Calculations on Cr3MoO8 (P2/m) (-0.8% axial strain in the [001] direction) with LAK yield a net magnetic moment μ of 0.62 μB/atom.
Calculations on 15R-ZnS (R3m) (+2.25% shear strain between [11-20] and [1-100]) with PET-OMat-S+D3(BJ) (machine-learned potential) yield a strain energy per atom of 0.966 meV atom⁻¹ and a σ_shear of 0.726 GPa.
Measurements on SiO2 (P42/mnm) find an optical gap of 8.75 eV (single crystal, 290 K, optical absorption threshold). With HSE06@PBE, we obtain for SiO2 (silicon dioxide) (P6222) a calculated minimum direct energy gap of 7.571 eV.
Calculations on GaB2N2P (P3m1) with DFT (LDA) (remark: doubtful: it includes the strain energy of another functional's geometry) yield a ΔHf of -0.64 eV atom⁻¹.
With WC, we obtain for ZrHf3O8 (P2/m) (pressure: 3 GPa) a volume per atom of 12.3 Å³ per atom.
Calculations on In6Se7 (P21/m) (+0.8% biaxial strain parallel to (001)) with DFT (r2SCAN) yield a d_max from In to its first coordination shell of 3.229 Å and a perpendicular strain ε⊥ along the (001) normal of -0.801 %.
With PBE+D3(BJ), we obtain for TiHfSSe3 (P3m1) a volume per atom of 21.7 Å³ per atom.
Calculations on Pt2Cu3La (P6/mmm) (-1.6% axial strain in the [1-100] direction) with DFT (r2SCAN) yield an average strain perpendicular to the loading direction of 0.540 %.
As measured, ZnGeN2 (Pna21) has a = 5.467, b = 6.446, c = 5.191 Å (powder XRD, on the paper's own axes). With DFT-PBE, we obtain for β-NaFeO2-type zinc germanium nitride (-0.5% biaxial strain parallel to (001)) a lattice parameter a of 5.491 Å, a cell parameter along the b axis of 6.467 Å, a c lattice constant of 5.266 Å, a density of 5.897 g/cc, a nearest-neighbor distance averaged over all atoms of 1.919 Å and a shortest N nearest-neighbour distance of 1.878 Å.
Calculations on TaNbCo6 (P4/mmm) (+1.8% shear strain between [110] and [001]) with DFT-PBE yield a nearest-neighbor distance averaged over all atoms of 2.550 Å, a shortest Co nearest-neighbour distance of 2.549 Å and a d_max from Co to its first coordination shell of 2.586 Å.
Calculations on SnPdNi2 (Fm-3m) with MACE-MPA-0 (machine-learned potential) yield a volume per atom of 14.1 Å³ per atom.
Calculations on HgCdSeTe (Pmm2) (-3% biaxial strain parallel to (001)) with DFT-PBE yield a strain energy per atom of 7.817 meV atom⁻¹ and an avg. in-plane stress (+ = tension) of -1.250 GPa.
Calculations on SnGe2C (R3m) with MACE-MPA-0 (machine-learned potential) yield a volume per atom of 19.5 Å³ per atom.
Calculations on AlRu2Mo (Fm-3m) with DFT-PBEsol yield a frequency of the lowest Γ-point optical mode (negative values denote imaginary frequencies) of 151.1 1/cm.
With DFT-PBE, we obtain for Ga5CoHf (P4/mmm) (+1% (001) biaxial strain, out-of-plane dimension fixed) a calculated E_gap of 0.00 eV.
Calculations on SrTi2B2O7 (R32) (+1.5% uniaxial strain along [11-20]) with DFT-PBEsol yield a highest spin moment of any atom of 0.872 Bohr magnetons, a strain energy per atom of 0.739 meV atom⁻¹ and a uniaxial stress σ (positive in tension) of 1.033 GPa.
Calculations on Zr2CN (R-3m) (+3% biaxial strain parallel to (0001)) with DFT (r2SCAN) yield a perpendicular strain ε⊥ along the (0001) normal of -1.708 %.
With PET-OMat-S (machine-learned potential), we obtain for FeZnO2 (P4/mmm) (remark: without LO-TO splitting) an ω_max(Γ) of 648 1/cm.
In experiments on unstrained ZnTe (F-43m), the volume is 28.08 Å³/atom (diffraction). With PET-OMat-S (machine-learned potential), we obtain for sphalerite zinc telluride (+0.5% biaxial strain parallel to (001)) a volume per atom of 29.7 Å³ per atom.
Calculations on Sc5YN6 (Pmmm) (-1% biaxial strain parallel to (001)) with DFT (LDA) yield a calculated E_gap of 0.00 eV.
Calculations on Al4CoCd (Pmma) with MACE-MPA-0 (machine-learned potential) yield a G_VRH of 31.77 GPa, a Young's modulus (Voigt–Reuss–Hill average) of 84.37 GPa, a Hill-averaged Poisson ratio of 0.328, a longitudinal wave speed cL in a polycrystal of 5.143 km s⁻¹, a polycrystalline shear wave velocity of 2.603 km s⁻¹ and an elastic-constant Debye temperature TD of 341.3 K.
Calculations on Rh3Si2 (P-3m1) (+1% biaxial strain parallel to (0001)) with WC yield a density of states within about 0.2 eV of the Fermi energy of 0.242 states/eV per atom.
Calculations on L12 MgAg3 (Pm-3m) with DFT (LDA) yield a frequency of the lowest Γ-point optical mode (negative values denote imaginary frequencies) of 111.3 1/cm.
With PBE+SOC, we obtain for lonsdaleite-type tin (remark: doubtful) a density of states within about 0.2 eV of the Fermi energy of 0.047 states/eV per atom.
Measurements on unstrained NiO (rocksalt (cubic), Fm-3m) find a band gap of 4.3 eV. With LDA (VWN), we obtain for NiO (Fm-3m) (-0.75% biaxial strain in the (001) plane) (remark: not the ground state) a calculated E_gap of 0.00 eV.
Calculations on ZrCu (Pm-3m) with DFT-PBE yield a density of states within about 0.2 eV of the Fermi energy of 1.418 states/eV per atom and a mean Fermi speed of 2.832 10⁵ m/s.
Calculations on Ni2MnSb (P42/mmc) with DFT-PBEsol (remark: not the ground state; doubtful: it includes the strain energy of another functional's geometry) yield an energy relative to the ordered Fm-3m structure of 145.7 meV atom⁻¹.
Calculations on ScLaB2Te6 (R-3) with SCAN (remark: doubtful: it includes the strain energy of another functional's geometry) yield a ΔHf of -0.48 eV atom⁻¹.
With DFT-PBE, we obtain for In3As2Sb (Imm2) (-3% uniaxial deformation along [100], cell otherwise fixed) a nearest-neighbor distance averaged over all atoms of 2.689 Å, a shortest Sb nearest-neighbour distance of 2.801 Å and a d_max from Sb to its first coordination shell of 2.843 Å.
With PET-OMAD-S (machine-learned potential), we obtain for AlNbN (P4/nmm) (remark: without LO-TO splitting) an ω_max(Γ) of 640 1/cm.
With DFT-PBE, we obtain for Au2PbSb2 (Cmcm) a density of states within about 0.2 eV of the Fermi energy of 0.524 states/eV per atom.
With rSCAN, we obtain for CSi9 (Cm) (-2.4% axial strain in the [001] direction) (remark: doubtful: the gap is so narrow that the bands may be crossed or inverted) a calculated E_gap of 0.04 eV.